Computed values

* CdAlSiN<sub>3</sub> [P2<sub>1</sub>, no. 4]: r2SCAN meta-GGA calculated band gap 2.45 eV
* Ca2CuO3 [Immm]: HSE06 hybrid DFT calculated band gap 0.00 eV; vs observed: band gap 1.7 eV (electron spectroscopy)